Simulation summary

Bi2SnHg in Fm-3m, at 4.5 GPa by r2SCAN → lattice parameter along the a axis 7.537 angstrom, ρ 11.44 g/cm3, average nearest-neighbor distance 3.263 angstrom, distance from tin to the closest atom in its first coordination shell 3.263 angstrom, maximum first-shell Sn–neighbour separation r_max 3.263 angstrom, volume change -7.103 %
thallium lead iodide (TlPbI3) in Cmcm by r2SCAN → lattice parameter along the a axis 4.662 angstrom, unit cell dimension b 15.23 angstrom, lattice constant c 11.90 angstrom, ρ 6.227 g/cm3, average nearest-neighbor distance 3.285 angstrom; vs experiment: a = 4.622, b = 14.871, c = 11.814 Å (295 K, powder X-ray diffraction, on the paper's own axes), density 6.6 g/cm³ (measured density)
C28H14O6 in P21/c by rVV10 → lattice parameter along the a axis 7.175 angstrom, unit cell dimension b 7.614 angstrom, lattice constant c 17.45 angstrom, ρ 1.588 g/cm3, average nearest-neighbor distance 1.189 angstrom, interaxial angle β in the conventional cell 101.7 deg
ZnSn2Cd2Se5 in R3m by r2SCAN → lattice parameter along the a axis 4.055 angstrom, lattice constant c 49.99 angstrom, ρ 6.455 g/cm3, average nearest-neighbor distance 2.847 angstrom, distance from selenium to the closest atom in its first coordination shell 2.725 angstrom, maximum first-shell Se–neighbour separation r_max 2.974 angstrom
Fe5Al6 in Immm, +0.5% biaxial strain in the (010) plane by PBEsol → lattice parameter along the a axis 4.011 angstrom, unit cell dimension b 5.870 angstrom, lattice constant c 11.89 angstrom, ρ 5.233 g/cm3, average nearest-neighbor distance 2.439 angstrom, distance from aluminum to the closest atom in its first coordination shell 2.429 angstrom
Co6Al5Ga3 in Pm, Pm order with 75% unlike pairs by r2SCAN → lattice parameter along the a axis 6.807 angstrom, unit cell dimension b 3.997 angstrom, lattice constant c 6.926 angstrom, ρ 6.536 g/cm3, average nearest-neighbor distance 2.404 angstrom, interaxial angle β in the conventional cell 109.9 deg
ZnCuLuAs2 in P3m1 by r2SCAN → lattice parameter along the a axis 4.053 angstrom, lattice constant c 6.645 angstrom, ρ 7.969 g/cm3, average nearest-neighbor distance 2.540 angstrom
MnK2Cl4Br2 in I4/mmm, +1.2% uniaxial strain along [001] by PBEsol → lattice parameter along the a axis 6.887 angstrom, lattice constant c 9.931 angstrom, ρ 3.065 g/cm3, average nearest-neighbor distance 2.557 angstrom, distance from bromine to the closest atom in its first coordination shell 2.438 angstrom, maximum first-shell Br–neighbour separation r_max 2.438 angstrom
ordered Rb0.5Li1.5S in C2/m, +0.75% biaxial strain in the (100) plane by HSE06 → lattice parameter along the a axis 15.94 angstrom, unit cell dimension b 4.177 angstrom, lattice constant c 8.319 angstrom, ρ 2.261 g/cm3, average nearest-neighbor distance 2.514 angstrom, distance from lithium to the closest atom in its first coordination shell 2.280 angstrom
oxygen (O) in I4/mmm, at 4 GPa, started as Fmmm by r²SCAN+D3(BJ) (remark: doubtful: the cell's symmetry or starting geometry may have kept it from a lower structure) → lattice parameter along the a axis 2.310 angstrom, lattice constant c 7.064 angstrom, ρ 2.820 g/cm3, average nearest-neighbor distance 1.218 angstrom, minimum distance from O to any other atom 1.218 angstrom; vs experiment: O2 (γ, Pm-3n) at ambient pressure: density 1.34 g/cm³ (crystallographic)
SnGe2SiO8 in Cmmm, +0.8% uniaxial strain along [010] by r2SCAN → lattice parameter along the a axis 6.223 angstrom, unit cell dimension b 6.387 angstrom, lattice constant c 5.833 angstrom, ρ 6.017 g/cm3, average nearest-neighbor distance 1.859 angstrom, distance from germanium to the closest atom in its first coordination shell 1.901 angstrom
Zr3PbC in Cmcm, +1.6% biaxial strain in the (010) plane by r2SCAN → lattice parameter along the a axis 3.510 angstrom, unit cell dimension b 12.05 angstrom, lattice constant c 9.327 angstrom, ρ 8.299 g/cm3, average nearest-neighbor distance 2.476 angstrom, distance from carbon to the closest atom in its first coordination shell 2.311 angstrom